First-principles data

AM05 gives Rb₂PbO₃ in Cmcm (remark: doubtful) a hole mass (harmonic mean over directions) of 2.405 m_e.
HSE06@PBE predicts that α-quartz SiO₂ in P3₂21 (uniaxially strained by +2.4% along [0001]) has a calculated smallest direct gap of 7.897 eV. When unstrained SiO2 (P42/mnm) is measured, the optical gap is 8.75 eV (single crystal, 290 K, optical absorption threshold).
PET-MAD-S 1.6 (machine-learned potential) gives ordered Hf₀.₅Zr₀.₅N in P6̄m2 (uniaxially strained by +1.2% along [0001]) (remark: without LO-TO splitting) a highest zone-center phonon of 631 cm⁻¹.
PBE predicts that Ir3Ni3GeSi2 in P-6 (-1.5% biaxial strain in the (0001) plane) has a density of states within about 0.2 eV of the Fermi level of 0.543 states/eV per atom, an energy relative to the unstrained cell of 4.482 meV/atom and a mean in-plane stress, positive in tension of -3.884 GPa.